PtCu₃Sn₄ (No. 10), -2% equibiaxial strain in (010)
functional: PBE
average volume per atom: 19.4 Å³ per atom

AlB₅N₆ (No. 189), uniaxial [11̄00] strain of -1.5%
functional: PBE+D3(BJ)
average volume per atom: 9.4 Å³ per atom

RhCuAl₄ (No. 97), uniaxial [110] strain of -1%
functional: MACE-MPA-0 (machine-learned potential)
average volume per atom: 15.2 Å³ per atom

RbLiO (P63/mmc)
functional: MACE-MPA-0 (machine-learned potential)
average volume per atom: 15.9 Å³ per atom
measured: RbLiO (Pnma): volume 17.11 Å³/atom (diffraction)

PbCaZrSnO6 (F-43m)
functional: PBEsol
average volume per atom: 13.6 Å³ per atom

Au₂Pb (No. 227), +2.4% equibiaxial strain in (110)
functional: EAM (force field)
average volume per atom: 21.5 Å³ per atom
measured: unstrained Au2Pb (Fd-3m): volume 20.75 Å³/atom (diffraction)

Ti3SiO8 (P2/m), -2.4% biaxial strain in the (001) plane
functional: rigid-ion Morse (force field)
average volume per atom: 9.6 Å³ per atom

HgSe (No. 154)
functional: PBE
remark: doubtful
average volume per atom: 29.9 Å³ per atom
measured: HgSe (F-43m): volume 27.98 Å³/atom (diffraction)

Ca₃SnI₈ (No. 156), -1% equibiaxial strain in (0001)
functional: rev-vdW-DF2
average volume per atom: 39.8 Å³ per atom

TaCoAl₂ (No. 69), uniaxial [010] strain of -0.8%
functional: PET-OMat-S (machine-learned potential)
average volume per atom: 14.8 Å³ per atom

Mg2SnSiO6 (R3)
functional: PBE
average volume per atom: 10.5 Å³ per atom

Pb₂Zn₃SeTe₄ (No. 44)
functional: LDA
average volume per atom: 31.7 Å³ per atom

A15 Nb₃Al (No. 223), uniaxial [110] strain of -0.5%
functional: PET-OMat-S (machine-learned potential)
average volume per atom: 17.7 Å³ per atom

bcc In
functional: r2SCAN
average volume per atom: 26.7 Å³ per atom
measured: In (I4/mmm): volume 26.02 Å³/atom (diffraction)

rhombohedral KNbO₃ (No. 160), at 2 GPa
functional: PBEsol
average volume per atom: 12.7 Å³ per atom
measured: KNbO3 (P4mm) at ambient pressure: volume 12.98 Å³/atom (diffraction)

Al₃In₂N₃Sb₂ (No. 8)
functional: PBE
average volume per atom: 19.2 Å³ per atom